- cobalt monogermanide (CoGe) (R$\bar{3}$m): PBEsol atomic volume 12.0 Å³ per atom
- Ti$_5$Co (P6$_3$/mmc): MEAM (force field) (remark: doubtful: it relaxed to a cell whose proportions differ from the given one's by over 8%) atomic volume 16.1 Å³ per atom
- LaPdSn$_2$ (Cmcm): r2SCAN atomic volume 25.4 Å³ per atom
- Mn$_2$SSe$_2$ (R$\bar{3}$m): rVV10 atomic volume 19.7 Å³ per atom
- CdSn$_5$Te$_5$S (Cm): r2SCAN atomic volume 31.4 Å³ per atom
- Zr4MoGe3 (I4/mcm): PBEsol atomic volume 18.0 Å³ per atom
- LaAuCuGa$_2$ (P4/nmm): PBEsol atomic volume 18.9 Å³ per atom
- MgTi$_4$O$_8$ (F$\bar{4}$3m): PET-OMat-S (machine-learned potential) atomic volume 11.8 Å³ per atom
- Ca$_3$Zn$_2$As$_4$ (C2/m): r2SCAN atomic volume 22.2 Å³ per atom
- CuIn (I4/m): r2SCAN atomic volume 19.1 Å³ per atom
- CoRh2Se2S2 (Imma): SevenNet-0 (machine-learned potential) atomic volume 17.7 Å³ per atom
- V$_3$Se$_4$ (P6$_3$/m): r2SCAN atomic volume 19.0 Å³ per atom; vs measured: V3Se4 (C2/m): volume 18.24 Å³/atom (diffraction)
- LuScB$_2$O$_6$ (R$\bar{3}$): r2SCAN atomic volume 10.6 Å³ per atom
- Zr2Hf4SeS (Amm2): r2SCAN+SOC atomic volume 19.6 Å³ per atom
- Li2BeGe (F-43m): PBEsol atomic volume 12.0 Å³ per atom
- NbRh (P2$_1$/m): PBEsol atomic volume 15.5 Å³ per atom; vs measured: NbRh (P4/mmm): volume 15.38 Å³/atom (diffraction)
- Mn$_2$SnF$_6$ (P$\bar{3}$1m): r2SCAN atomic volume 15.0 Å³ per atom
- Ti$_3$ZnAl$_2$ (P4/mmm): PET-OMat-S (machine-learned potential) atomic volume 16.0 Å³ per atom
- ordered PbCd$_3$Se$_2$Te$_{0.5}$S$_{1.5}$ (Fmm2): PET-OMat-S (machine-learned potential) atomic volume 31.7 Å³ per atom
- Fe$_3$RuGa$_2$ (P1): PET-OMat-S (machine-learned potential) atomic volume 13.0 Å³ per atom
- FeNi$_6$ (Immm): EAM (force field) atomic volume 11.0 Å³ per atom
- Pb2Sn2S3Te (P-1): PET-OMAD-S (machine-learned potential) atomic volume 26.4 Å³ per atom
- Li$_6$Ni$_2$Ag (C2/m): PBEsol atomic volume 13.4 Å³ per atom
- RbSb (P2$_1$/c): SevenNet-0 (machine-learned potential) atomic volume 44.4 Å³ per atom; vs measured: volume 41.24 Å³/atom (293 K, diffraction)